DFT results

Crystal  Symmetry  expt.  Functional  Volume per atom [Å³/atom]
Sr2TeF2  I4/mmm  -  DFT-HSE06  23
Sr2Sn  Pnma  volume = 37.94 Å³/atom (diffraction)  HSE06+D3  35
Mg6Rh5  Immm  -  DFT-r2SCAN  16
Sc5Ni2Al3  Cmcm  -  DFT-r2SCAN  19
Sc3GeS2  Immm  -  r2SCAN+rVV10  19
Zr2GeSi3  C2221  -  DFT-r2SCAN  17
W2BeB  Amm2  -  DFT-r2SCAN  11
orthorhombic perovskite NaSbO3  -  volume = 11.21 Å³/atom (diffraction)  DFT-HSE06  11
Hg3BeTe4  I-42m  -  DFT-r2SCAN  32
Li4Ni3Ti3Sb2O16  P1  -  r2SCAN+U  10
CsTlCaO3  Cmcm  -  DFT-r2SCAN  21
Sr2SeS  R-3m  -  r2SCAN+rVV10  29
SrCo2Ge2  I4/mmm  -  DFT (LDA)  16
Sr2FePdO6  P21/c  -  r2SCAN+U  12
Mg6CdZnO8  P4/mmm  -  DFT-r2SCAN  10
Y4Mg3Sn  R-3m  -  DFT-r2SCAN  27
MgZn2N2  P-3m1  -  DFT-r2SCAN  11
Y2SeS2  Pnma  -  vdW-DF-cx  22
ScTi4N6  Cmcm  -  DFT-r2SCAN  10
Ba3P14  P21/c  volume = 24.94 Å³/atom (diffraction)  DFT-r2SCAN  26
Pd2S3  Pmmn  -  r2SCAN+rVV10  21
MgBeS2  I-42d  -  r2SCAN+rVV10  18
La3Mg7Tl4  C2/m  -  DFT-r2SCAN  26
NiGaAlO4  Imma  -  DFT-r2SCAN  10